Computed values

| Formula | Space group | Case | measured | Method | Remark | Result |
|---|---|---|---|---|---|---|
| ZrHf6N7 | C2/m | - | - | LAK | - | N(E) within ~0.4 eV of E_F 0.296 states/eV per atom |
| Al5PAs4 | R3m | - | - | PBE | - | polycrystalline transverse sound velocity 3.500 km s⁻¹; elastic Debye temperature θ_D 407.0 K |
| rutile-type SiO2 | - | (110) surface, film thickness 15.0 Å | SiO2 (amorphous): ionisation energy 9.4 eV | r2SCAN | - | valence band maximum below the vacuum level 8.2 eV |
| Fe | Fm-3m | (001) surface, film thickness 6.8 Å | Fe (Im-3m): work function 4.67 eV ((001) face) | PBE | doubtful | work function Φ 4.9 eV |
| HfSSe | P2_1/m | nanosheet, layer count 1 | - | r2SCAN+rVV10 | doubtful: it includes the strain energy of another functional's geometry | cleaving energy 0.3 J m-2 |
| zincblende CdO | - | (110) surface, film thickness 5.5 Å | CdO (Fm-3m): mean surface energy 0.5 J/m² (rough surface enthalpy from heat of dissolution of powder, heat of solution calorimetry) | PBEsol | doubtful: it includes the strain energy of another functional's geometry | surface formation energy 1.0 J m-2 |
| TaNbCS2 | - | sheet | - | PBEsol | - | work function Φ 5.6 eV |
| ScGaN2 | P3m1 | (11-20) surface, 8.4 Å film | - | PBEsol | - | electron affinity 2.5 eV |